Calculated properties

Calculations on NZr₂ (space group No. 136) with DFT-HSE06 yield a volume per atom of 15.9 Å³ per atom.

Calculations on Y3ZnGa3Ge2 (space group P-62m) with DFT-PBEsol yield a volume per atom of 19.4 Å³ per atom.

Calculations on AgInO₄Zn₂ (space group No. 121) (-3% uniaxial strain along [110]) with r2SCANh yield a volume per atom of 13.6 Å³ per atom.

With rev-vdW-DF2, we obtain for hexagonal WC (space group P-6m2) a volume per atom of 10.4 Å³ per atom. In experiments on it, the volume is 10.38 Å³/atom (diffraction).

Calculations on Cd3Zn3SeTe5 (space group P3m1) (+1% uniaxial strain along [0001]) with DFT-HSE06 yield a volume per atom of 31.3 Å³ per atom.

Calculations on InGa2P2As (space group I-4m2) with DFT (LDA) yield a volume per atom of 22.3 Å³ per atom.

Calculations on zinc-blende BeS (space group No. 216) (-1% uniaxial strain along [001]) with M06-SX yield a volume per atom of 14.2 Å³ per atom.

Calculations on Au₃Er₄Li (space group No. 123) with PET-OMat-S (machine-learned potential) (remark: not the ground state) yield a volume per atom of 23.1 Å³ per atom.

With PET-OMAD-S (machine-learned potential), we obtain for Ba₂O₆SrTe (space group No. 148) a volume per atom of 16.1 Å³ per atom.

Calculations on O₃PbTi (space group No. 11) with DFT-PBEsol yield a volume per atom of 15.2 Å³ per atom. In the lab, O3PbTi (P4mm) shows a volume of 12.66 Å³/atom (90 K, diffraction).

Calculations on HfW (space group No. 227) with DFT-PBEsol yield a volume per atom of 17.7 Å³ per atom.

With BEEF-vdW, we obtain for Hf₂OZr₂ (space group No. 123) a volume per atom of 18.7 Å³ per atom.

With rigid-ion Morse (force field), we obtain for O₄TiZn₂ (space group No. 164) a volume per atom of 11.4 Å³ per atom. When O4TiZn2 (P4322) is measured, the volume is 10.81 Å³/atom (diffraction).

Calculations on Se₈Sn₃Ti (space group No. 10) (+1.2% uniaxial strain along [100]) with r2SCAN+D3(BJ) yield a volume per atom of 25.4 Å³ per atom.

Calculations on Hg4Te3Se (space group Pm) with PET-OMat-S+D3(BJ) (machine-learned potential) yield a volume per atom of 30.9 Å³ per atom.

Calculations on TiMo2NbC4 (space group Pmm2) with DFT-HSE06 yield a volume per atom of 10.3 Å³ per atom.